First-principles data

NiGaSn (F-43m) / LDA / D(E) averaged from about 0.2 eV below to about 0.2 eV above EF 0.326 states/eV per atom / avg. Fermi velocity vF 9.927 10⁵ m/s / arithmetic mean of the Voigt and Reuss shear moduli 46.67 GPa / Young's modulus (Voigt–Reuss–Hill average) 123.5 GPa / elastic stiffness constant C11 178.9 GPa / elastic stiffness constant C12 85.73 GPa
TiCrNiAl (F-43m), +1.2% uniaxial strain along [001] / LDA / net magnetic moment μ 0.66 Bohr magnetons per atom
YCuIn5 (P4/mmm) / PBEsol / formation energy per atom -0.26 eV/atom
hexagonal ZnTe (P63mc, No. 186), +0.75% uniaxial strain along [11-20] / LDA / strain energy 0.311 meV/atom / tension-positive uniaxial stress 0.537 GPa
yttrium cobalt silicide (YCoSi) (P4/nmm, No. 129) / optB88-vdW / formation energy per atom -0.75 eV/atom
indium gallium aluminum antimonide (InGaAl2Sb4) (Cm, No. 8) / HSE06 / formation energy per atom -0.25 eV/atom
MgAgAl4 intermetallic (C2/m, No. 12), +1.6% biaxial strain in the (001) plane / HSE06 / lowest optical-branch frequency at the BZ center (negative for an imaginary mode) 70.42 1/cm
CdBeSSe (P-4m2) / CAM-B3LYP / computed lowest direct bandgap 5.510 eV
strontium arsenide (Sr3As2) (P-3m1, No. 164) / HSE06 (remark: doubtful: it relaxed to a cell whose proportions differ from the given one's by over 8%) / computed band gap 1.70 eV
ScNb2Al4 intermetallic (I4/mmm, No. 139) / r2SCAN / basal-plane ρe-ph at 300 K 23.84 μΩ-cm / c-axis electron-phonon resistivity at 300 K 20.32 μΩ-cm / λe-ph 0.273 / conduction-electron mean free path at 300 K 9.238 nm
hafnium zirconium titanium sulfide (HfZrTiS6) (P3m1, No. 156), +0.75% uniaxial strain along [11-20] / rVV10 (remark: doubtful: the cells may differ in a second way, such as a distortion that only some of them made, so their differences needn't come from the stated change) / lowest optical-branch frequency at the BZ center (negative for an imaginary mode) -29.89 1/cm
CoNiCd2 (P4/mmm) / PBEsol / D(E) averaged from about 0.2 eV below to about 0.2 eV above EF 1.112 states/eV per atom / avg. Fermi velocity vF 2.460 10⁵ m/s / spin polarisation of the electronic states near the Fermi level -68.27 % / arithmetic mean of the Voigt and Reuss shear moduli 42.31 GPa / Young's modulus (Voigt–Reuss–Hill average) 114.5 GPa / elastic stiffness constant C11 182.1 GPa
CuGa3P2Te2 (P-4m2, No. 115), on the lattice of CuIn3P2Te2 / optB88-vdW / computed band gap 0.00 eV
magnesium silicide (Mg2Si) (Fm-3m, No. 225), +2% biaxial strain in the (111) plane, other dimensions held / PBEsol+D3(BJ) (remark: doubtful: the gap is so narrow that the bands may be crossed or inverted) / computed band gap 0.13 eV [lab value: unstrained Mg2Si (Fm-3m): band gap = 0.8 eV (approximate value)]
PtZn2 intermetallic (I4/mmm, No. 139) / r2SCAN / volume per atom 14.4 Å³/atom
hcp Sc / r2SCAN / volume per atom 25.0 Å³/atom [lab value: volume = 25.00 Å³/atom (diffraction)]
monoclinic Cu2GeS3 (Cc, No. 9), +1.5% biaxial strain in the (001) plane / TASK / computed lowest direct bandgap 0.673 eV [lab value: unstrained Cu2GeS3 (Cc): band gap = 1.65 eV (powder, 295 K, quantum-efficiency edge)]
calcium aluminum tantalum oxide (Ca2AlTaO6) (Fm-3m, No. 225) / SevenNet-0 (machine-learned potential) / B0 177 GPa
calcium beryllium fluoride (CaBeF4) (I41/a, No. 88) / r2SCAN / volume per atom 10.8 Å³/atom
antiperovskite Sr3NSb (Pm-3m, No. 221) / HSE06 / computed band gap 0.97 eV [lab value: band gap = 1.15 eV (powder, diffuse reflectance)]
BaSrSe2O6 (R-3, No. 148), +1.5% uniaxial strain along [1-100] / r2SCAN / total (electronic + ionic) dielectric constant 10.5
GeAs2 (Pa-3) / PBEsol (remark: without LO-TO splitting) / highest phonon wavenumber at q = 0 (without LO–TO splitting) 247 1/cm
Ta3MoAsP3 (Amm2, No. 38) / PET-OMAD-S (machine-learned potential) / B0 195 GPa
zinc aluminum sulfide (ZnAl2S4) (R-3m, No. 166) / vdW-DF3-opt2 / formation energy per atom -1.07 eV/atom
barium aluminum telluride (BaAl2Te4) (Cccm, No. 66) / PBEsol / directional harmonic mean hole mass ⟨1/mh*⟩⁻¹ 0.329 m0 / arithmetic mean of the Voigt and Reuss shear moduli 14.84 GPa / Young's modulus (Voigt–Reuss–Hill average) 37.02 GPa / isotropic Poisson ratio (VRH) 0.247 / longitudinal acoustic velocity (polycrystalline average) 3.010 km/s
TaNb2C2 (P4/mbm) / PBEsol / B0 285 GPa
LaRhNiP2 (I-4m2) / r2SCAN / formation energy per atom -1.07 eV/atom
Ca2Au2AsP (P3m1, No. 156), +1.8% shear strain between [0001] and [11-20] / PBEsol / mean nearest-neighbor separation 2.696 Å / distance from calcium to the closest atom in its first coordination shell 3.105 Å / longest Ca–X distance (X = first-shell neighbor) 3.244 Å
barium silver bromide (BaAg2Br8) (I422, No. 97), -1% uniaxial strain along [110] / r2SCAN (remark: doubtful: it relaxed to a cell whose proportions differ from the given one's by over 8%) / strain energy 0.236 meV/atom / tension-positive uniaxial stress -0.232 GPa
Ba3SiS4O (R3m, No. 160), on the lattice of Ba3GeS4O / HSE06 (remark: without LO-TO splitting) / highest phonon wavenumber at q = 0 (without LO–TO splitting) 892 1/cm
Mg4ZnS3Se2 (Cm) / BLYP / formation energy per atom -1.41 eV/atom
BaCu2SiSe2Te2 (C2, No. 5) / r2SCAN / computed band gap 1.17 eV